First-principles data

* monoclinic Mg3Zn3S4Se2 in Cm, No. 8: WC (remark: doubtful: it relaxed to a cell whose proportions differ from the given one's by over 8%) computed band gap 0.61 eV
* tetragonal Sc2AgCuCl8 in P-4, No. 81, biaxially strained by +4.5% in the (110) plane: PBEsol computed band gap 2.08 eV
* rhombohedral GaAlO3 in R3c, No. 161, under biaxial strain of +1.6% in the (0001) plane, other dimensions fixed: HSE06@PBE computed band gap 4.93 eV; vs experimental value: GaAlO3 (alloy, R-3c): band gap = 6.45 eV (film, XPS energy-loss onset)
* AlTaO4 in Cmc21: HSE06@PBE computed band gap 5.10 eV
* orthorhombic RbNa5S6 in Amm2, No. 38, biaxially strained by +3% in the (010) plane: SCAN computed band gap 1.16 eV
* rhombohedral GaSc3O6 in R3, No. 146: LDA computed band gap 4.17 eV
* tetragonal YSc2InN4 in I4/mmm, No. 139: HSE06 computed band gap 1.59 eV
* alpha-TeO2: HSE06@PBE computed band gap 3.86 eV; vs experimental value: optical gap = 3.5 eV
* orthorhombic HfGeO4 in Pmmm, No. 47, pressurized to 5 GPa: HSE06@PBE computed band gap 3.21 eV
* tetragonal Ba2ZrPbO6 in P4/mmm, No. 123: HSE06@PBE computed band gap 1.48 eV
* GaAlAsSb in P3m1, +0.8% biaxial strain in the (0001) plane: HSE06@PBE computed band gap 0.67 eV
* B-Ta2O5 in C2/c: LDA computed band gap 3.07 eV; vs experimental value: Ta2O5 (phase not stated): band gap = 3.9 eV
* ZnSe in P63mc, on the lattice of ZnS: r2SCAN computed band gap 2.64 eV; vs experimental value: unstrained ZnSe (wurtzite, P63mc): band gap = 2.83 eV
* MgZn3O4 in I-42m, -1.5% biaxial strain in the (100) plane: LDA computed band gap 1.10 eV; vs experimental value: MgZn3O4 (alloy, P63mc): band gap = 3.83 eV (film, optical absorption)
* MoReS4, sheet, +1% biaxial strain in its plane: PBE computed band gap 0.00 eV
* rhombohedral Li2BiVO6 in R3, No. 146, lattice fixed to that of Li2BiNbO6: PBE+U computed band gap 1.08 eV
* tetragonal CdAuSb in P4/nmm, No. 129, pressurized to 1 GPa: LDA computed band gap 0.00 eV
* V4AlN3 in P63/mmc: PBEsol computed band gap 0.00 eV
* tetragonal BaMn2As2 in I4/mmm, No. 139, FM state: PBEsol computed band gap 0.00 eV; vs experimental value: BaMn2As2 (I4/mmm): band gap = 0.86 eV (single crystal, infrared transmission)
* Sb2SSeTe, sheet: HSE06@PBE (remark: doubtful: the step to a band edge, which was taken from another method's bands, may not hold here) computed band gap 1.26 eV
* monoclinic Mo2CoS4 in C2/m, No. 12, biaxially strained by +0.5% in the (001) plane: PBEsol computed band gap 0.00 eV
* SnAl2HfO6 in P4/mmm, at 2 GPa: PBE computed band gap 1.73 eV
* tetragonal VMoO5 in I4mm, No. 107, lattice fixed to that of HfMoO5: optB88-vdW computed band gap 0.00 eV; vs experimental value: unstrained VMoO5 (P4/n): optical gap = 0.9 eV (direct allowed plot, lower of two edges, photoacoustic spectroscopy)
* GeSn5N8 in Pm: PBE0@PBE computed band gap 1.82 eV